Task: estimate the DFT-PBE result for RuMgPu2 (#139).
Answer: average volume per atom 21.8 A^3/atom

Q: What does DFT-PBE give for Hf4Sc2O11 (#1)?
A: The average volume per atom is 12.4 A^3/atom.

Q: What does DFT (r2SCAN) give for CoRb2Se2 (#72)?
A: The average volume per atom is 31.8 A^3/atom.

Task: estimate the DFT (r2SCAN) result for CsCl-type BeFe (without spin polarization).
Answer: average volume per atom 8.7 A^3/atom

Task: estimate the r²SCAN+rVV10 result for TcCdI2Cl4 (#2).
Answer: average volume per atom 27.2 A^3/atom

Task: estimate the DFT (r2SCAN) result for CsMn2SbS (I4mm).
Answer: average volume per atom 28.0 A^3/atom

Q: What does r²SCAN+rVV10 give for MnLi2I4 (#65)?
A: The average volume per atom is 29.7 A^3/atom.

Q: What does DFT (r2SCAN) give for TcCo3Bi4O12 (#25)?
A: The average volume per atom is 13.5 A^3/atom.

Q: What does DFT (r2SCAN) give for CuBr (#136) (without spin polarization)?
A: The average volume per atom is 23.1 A^3/atom.
Experimentally, CuBr (F-43m) has a volume of 23.03 Å³/atom (diffraction).

Q: What does DFT (r2SCAN) give for NaNO3 (P63/mmc)?
A: The average volume per atom is 14.8 A^3/atom.
As measured, NaNO3 (R-3c) has a volume of 12.48 Å³/atom (293 K, diffraction).

Q: What does r²SCAN+D4 give for AlNbCl8 (Cmcm)?
A: The average volume per atom is 27.5 A^3/atom.

Task: estimate the r²SCAN+U result for FeMgNaF6 (#163).
Answer: average volume per atom 11.5 A^3/atom